## orthorhombic RuSiZr (Pnma)
SevenNet-0 (machine-learned potential) results
V/N: 16.4 Å3/atom
observed: RuSiZr (P-62m): volume 15.78 Å³/atom (diffraction)

## tetragonal CoFeLa6Sn2 (I4mm), uniaxial [100] strain of -3%
SevenNet-l3i5 (machine-learned potential) results
remark: doubtful
V/N: 30.9 Å3/atom

## rhombohedral CdGeO3 (R-3c)
rSCAN results
V/N: 10.4 Å3/atom
observed: CdGeO3 (C2/c): volume 12.98 Å³/atom (diffraction)

## tetragonal ErSiTi (P4/nmm), under biaxial strain of +2.4% in the (110) plane
PBEsol results
V/N: 20.6 Å3/atom

## RuCo3GeSi3 (R3), -2% biaxial strain in the (0001) plane
LDA results
V/N: 11.1 Å3/atom

## orthorhombic Ga2LaPt (Cmmm), under biaxial strain of -1.5% in the (010) plane
rMS-RPBEl results
V/N: 20.8 Å3/atom

## monoclinic C6H8As2O4 (P21/c)
vdW-DF3-opt2 results
V/N: 10.8 Å3/atom

## trigonal F6InMnV (P312), uniaxial [11-20] strain of -3.6%
MACE-MPA-0 (machine-learned potential) results
V/N: 18.1 Å3/atom

## tetragonal Cd6LaSc (P4/mmm), under biaxial strain of -0.8% in the (001) plane
r2SCAN results
V/N: 22.9 Å3/atom

## monoclinic Al3As3Ga3PSb2 (Cm), uniaxial [100] strain of -1.5%
HSE06 results
V/N: 24.1 Å3/atom

## AgIrS2 (P-3m1)
HISS results
V/N: 17.5 Å3/atom

## orthorhombic Ir2Pd3RuSi3 (Amm2)
PBEsol results
V/N: 13.9 Å3/atom

## tetragonal Pb4SSeTe2 (P4/mmm)
HSE06 results
V/N: 31.5 Å3/atom

## orthorhombic Rh3Zn (Imm2)
MACE-MPA-0 (machine-learned potential) results
V/N: 14.0 Å3/atom

## orthorhombic Hf4MoN6Nb (Amm2)
r2SCAN results
V/N: 11.2 Å3/atom

## BaAgP (P63/mmc)
optPBE-vdW results
V/N: 26.7 Å3/atom
observed: volume 25.76 Å³/atom (diffraction)

## rhombohedral Pb2STe (R-3m), R3m-ordered, unlike-pair fraction 50%
r2SCAN results
V/N: 30.5 Å3/atom

## hexagonal LaPd (P63/mmc)
MACE-MPA-0 (machine-learned potential) results
V/N: 27.8 Å3/atom

## rhombohedral Al3As2B2N3 (R3m)
r2SCAN results
V/N: 12.6 Å3/atom

## Sn2ZrS3Te3 (P3m1)
r²SCAN+rVV10 results
V/N: 27.5 Å3/atom

## cubic AlLaO3, under biaxial strain of +1% in the (001) plane
LDA results
V/N: 10.6 Å3/atom
observed: unstrained AlLaO3 (Pm-3m): volume 11.11 Å³/atom (diffraction)

## trigonal GaIn5P6 (P3m1), under biaxial strain of -1% in the (0001) plane
PET-OMat-S (machine-learned potential) results
V/N: 25.1 Å3/atom

## orthorhombic CoFe6Ni4Pt (Amm2)
r2SCAN results
V/N: 11.8 Å3/atom

## AgLa2O3H (Immm)
r2SCAN results
V/N: 14.6 Å3/atom